Benchmark for C9H7N5 (P-1)

Volume. In the lab it is 10.68 Å³/atom (293 K, diffraction). Calculations give 10.27 Å³/atom with HSE06+D3, 9.687 Å³/atom with PET-OMAD-S+D3(BJ) (machine-learned potential), 9.948 Å³/atom with rVV10, 9.951 Å³/atom with r2SCAN+D3(BJ), 10.07 Å³/atom with r2SCAN+D3(BJ)-ATM and 9.83 Å³/atom with r2SCAN+rVV10.